Computed values

Compound; Symmetry; Theory; Volume [Å³ per atom]; measured
Na-Ba-Cd compound NaBa4Cd3; Pmmm; r²SCAN; 40.3; -
Tb2S3; Pnma; HSE06+D3; 20.7; -
Cu3ScS3 (copper scandium sulfide); R-3; r²SCAN; 16.2; -
Ca5VO6; C2/m; r²SCAN; 13.0; -
Ga4HgP4Se; Cm; HSE; 21.8; -
Ba-Ga-Bi compound BaGaBi2; I4/mmm; r2SCAN+rVV10; 32.7; -
Y3GaO6; Cmc21; HSE; 13.2; -
β-lithium phosphate; -; r2SCAN+rVV10; 9.5; volume 9.72 Å³/atom (diffraction)
Li-Mg-In compound Li2MgIn8; P4/mmm; r²SCAN; 24.0; -
CHf4O; P-3m1; r2SCAN+rVV10; 15.7; -
Cu2O2S2Sr2Zn; I4/mmm; GGA-PBEsol; 15.3; -
Zn2SnSiN4; Pmn21; HSE; 11.7; -